DFT results

Compound & Symmetry & System & Functional & Remark & Result & experimental value \\
\hline
BeZnS2 & Pmn21 & (110) surface, 9.7 Å film & DFT (PBEsol) & - & conduction band minimum below the vacuum level 3.67 eV & - \\
Sc$_{3}$MoO$_{6}$ & R$\bar{3}$ & Hf$_{\mathrm{Sc}}$, 1 in 12 & r2SCAN meta-GGA & - & largest atomic spin magnetic moment 1.887 μB & - \\
CuNb2Se6 & C2/m & - & SCAN+rVV10 & doubtful: it includes the strain energy of another functional's geometry & formation energy per atom -0.66 eV atom⁻¹ & - \\
BaMgIn$_{3}$ & I$\bar{4}$m2 & (100) surface plane, 9.5 Å film & DFT (PBEsol) & - & E$_{vac}$ − E$_{F}$ 3.57 eV & - \\
Nb4W2C5 & C2 & N substituting for C (site 4 of 5), 1 in 15 & r2SCAN meta-GGA & - & near-Fermi-level density of states (DOS, window half-width ≈ 0.4 eV) 0.398 states/eV per atom & - \\
GaGeSe & R-3m & sheet, 2 layers & HSE06+D3 & - & conduction band minimum below the vacuum level 4.12 eV & - \\
Sr$_{2}$YRh$_{4}$Sb$_{3}$ & P$\bar{4}$m2 & neutral Sb$_{\mathrm{i}}$, 30-atom cell, from the pure elements & MS0 & doubtful: it includes the strain energy of another functional's geometry & energy of formation 1.09 eV & - \\
germanium-III & - & Se$_{\mathrm{Ge}}$ (site 1 of 2), 1 in 48 & r²SCAN+rVV10 & doubtful: it includes the strain energy of another functional's geometry & substitution energy E$_{sub}$ 1.01 eV & - \\
CrAu$_{3}$ & I4/mmm & neutral V$_{\mathrm{Cr}}$, 32-atom cell & r²SCAN+rVV10 & - & near-Fermi-level density of states (DOS, window half-width ≈ 0.4 eV) 0.292 states/eV per atom; spin polarization ratio near the Fermi energy -3.25 %; total spin magnetic moment of the cell 4.476 μB; largest atomic spin magnetic moment 3.945 μB & - \\
MgLaPt$_{2}$Al$_{2}$ & P$\bar{3}$m1 & - & rMS-RPBEl & - & near-Fermi-level density of states (DOS, window half-width ≈ 0.4 eV) 0.554 states/eV per atom & - \\
GaS & C2/m & sheet, 2 layers & r²SCAN+D3(BJ) & - & calculated band-gap energy 2.59 eV & GaS (hexagonal layered, P63/mmc): optical gap = 3.02 eV (few layers, film, 2 layers, UV-visible absorption spectroscopy) \\
RbGaBr$_{6}$ & P1 & - & DFT (PBEsol) & - & mean high-frequency relative permittivity 3.167; directionally averaged long-wavelength refractive index 1.780 & - \\
pseudolyonsite (copper(II) orthovanadate) & - & Si$_{\mathrm{V}}$, 1 in 4 & DFT (PBEsol) & not the ground state & substitution energy E$_{sub}$ 0.52 eV & - \\
MgCd2HgTe4 & Pm & neutral Mg interstitial, 32-atom cell, from the pure elements & PBEsol+D3(BJ) & doubtful: it includes the strain energy of another functional's geometry & energy of formation -0.75 eV & - \\
IrRhAl2 & Fm-3m & (110) surface, 6.3 Å film & DFT (PBEsol) & - & surface energy per unit area 2.17 J m⁻² & - \\
SrLa$_{2}$S$_{2}$F$_{4}$ & I4/mmm & Bi$_{\mathrm{S}}$, 1 in 8 & r2SCAN meta-GGA & - & total spin magnetic moment of the cell 1 μB; largest atomic spin magnetic moment 0.436 μB & - \\